We ran DFT-r2SCAN on monoclinic WP₂ ((100)-plane biaxial strain: -3%) and found that its average volume per atom is 14.1 A^3/atom. As measured, unstrained WP2 (C2/m) has a volume of 14.60 Å³/atom (diffraction). When InAsO₃ (space group No. 160) is calculated with DFT (LDA), the average volume per atom is 15.0 A^3/atom.